Computed values

When ZnFe6Ge [P4/mmm] ((001) in-plane biaxial strain of +1.6%) is calculated with PBEsol, the V/N is 11.6 Å³ per atom.

When Ag3Na3Sb2 [R-3m] is calculated with r2SCAN, the V/N is 25.9 Å³ per atom.

When Re4S4Te3Se [R3m] ((0001) in-plane biaxial strain of -0.5%) is calculated with LDA, the V/N is 20.0 Å³ per atom.

When V2Hf2C3 [I4/mmm] is calculated with PBEsol, the V/N is 11.9 Å³ per atom.

We ran r2SCAN+SOC on PtTa3N [Pmmm] and found that its V/N is 14.7 Å³ per atom.

When HfSiP2 [Pm] is calculated with BEEF-vdW, the V/N is 16.6 Å³ per atom.

When AlVO4 (aluminum orthovanadate) [P2/c] is calculated with HSE06, the V/N is 9.0 Å³ per atom.

When Fe2Ba3S6 [I4/mmm] is calculated with r2SCAN (remark: not the ground state), the V/N is 25.5 Å³ per atom.

We ran optB88-vdW on In2Pt [I4/mcm] and found that its V/N is 21.5 Å³ per atom. In the lab, In2Pt (Fm-3m) shows a volume of 21.48 Å³/atom (diffraction).

When In2Te [C2/m] is calculated with HSE06 (remark: doubtful), the V/N is 31.0 Å³ per atom.

When ordered CuIn0.2Al0.8 [P4/mmm] is calculated with TM (remark: doubtful: the cell isn't fully relaxed), the V/N is 13.6 Å³ per atom.

We ran PBEsol on Zn2Ag2Sr [I4/mmm] and found that its V/N is 20.9 Å³ per atom.

We ran r2SCAN on RuAl (ruthenium aluminide) [I4_1/amd] and found that its V/N is 13.7 Å³ per atom. Experiment gives RuAl (Pm-3m) a volume of 13.39 Å³/atom (diffraction).

We ran r2SCAN on Ag2ZrLaSb2 [P-3m1] and found that its V/N is 23.9 Å³ per atom.

When CaC2N2Se2 [C2/c] (under uniaxial strain of +1.2% in the [010] direction) is calculated with r2SCAN+D3(BJ), the V/N is 18.5 Å³ per atom.

We ran LDA on famatinite-type Cu3AsSe4 and found that its V/N is 21.2 Å³ per atom.

We ran PBEsol on Al2Sr2Si2P5N [P1] and found that its V/N is 20.5 Å³ per atom.

We ran r2SCAN on ordered Mg0.25Cd0.75Te [P-43m] and found that its V/N is 34.9 Å³ per atom.

We ran PBEsol on Li2Ga [Cmcm] and found that its V/N is 15.0 Å³ per atom. As measured, Li2Ga (Cmcm) has a volume of 15.83 Å³/atom (diffraction).

We ran vdW-DF2 on InNaS2 [R-3m] and found that its V/N is 23.4 Å³ per atom. Experiment gives InNaS2 (R-3m) a volume of 20.76 Å³/atom (diffraction).

We ran PBEsol on CsO3Cl [R3m] and found that its V/N is 19.3 Å³ per atom. Measurements on CsO3Cl (R3m) find a volume of 19.67 Å³/atom (298 K, diffraction).

We ran SevenNet-l3i5 (machine-learned potential) on IrRu2Hf3 [P4/mmm] and found that its V/N is 17.3 Å³ per atom.

We ran PET-MAD-S 1.6 (machine-learned potential) on In2Ga3P4Sb [Imm2] and found that its V/N is 23.9 Å³ per atom.

We ran r2SCAN+D3(BJ) on AlGaBeSe4 [I-4] ((001) in-plane biaxial strain of +1.6%) and found that its V/N is 22.4 Å³ per atom.